DFT results

Calculations on a (11-20) slab of ZnInAsTe (R3m) (6.4 Å film) with DFT (PBEsol) yield a calculated band gap of 0.7 eV.
Calculations on Cs2LiSb (Cmcm) with SG4 yield a calculated band gap of 0.9 eV.
With DFT (PBEsol), we obtain for a (100) slab of Ga4P3Sb (I-42m) (8.4 Å film) (remark: doubtful: the cells may differ in a second way, such as a distortion that only some of them made, so their differences needn't come from the stated change) a calculated band gap of 0.0 eV.
With DFT (PBEsol), we obtain for Ba2AuSi (R3m) a calculated band gap of 0.0 eV.
Calculations on CuInTe2 (Fdd2) with SOGGA (remark: doubtful: the gap is so narrow that the bands may be crossed or inverted) yield a calculated band gap of 0.1 eV. Experiment gives CuInTe2 (I-42d) a band gap of 1.06 eV.
Calculations on PoSe (P4/mmm) with hybrid DFT (HSE06) yield a calculated band gap of 0.0 eV.
Calculations on MnIrCoAl (F-43m) with hybrid DFT (HSE06) yield a calculated band gap of 0.0 eV.
With HISS+SOC, we obtain for the (11-20) surface of ZrMo2SiC4 (P3m1) (8.5 Å film) a calculated band gap of 0.0 eV.